Calculated properties

Q: What does SevenNet-l3i5 (machine-learned potential) give for BaSeO4 (#216)?
A: The mean atomic volume is 18.9 Å3/atom.
Experimentally, BaSeO4 (Pnma) has a volume of 15.65 Å³/atom (diffraction).

Q: What does MACE-MPA-0 (machine-learned potential) give for Sr2HfTiO6 (P4/mmm) (+3% biaxial strain in the (001) plane)?
A: The mean atomic volume is 13.8 Å3/atom.

Task: estimate the GGA-PBE result for willemite-II Si3N4 (under an applied pressure of 20 GPa).
Answer: mean atomic volume 9.1 Å3/atom
Experimentally, Si3N4 (P63/m) at ambient pressure has a volume of 10.39 Å³/atom (200 K, diffraction).

Q: What does GFN1-xTB (tight binding) give for wurtzite AlAs?
A: The mean atomic volume is 21.7 Å3/atom.
Experiment gives AlAs (F-43m) a volume of 22.67 Å³/atom (diffraction).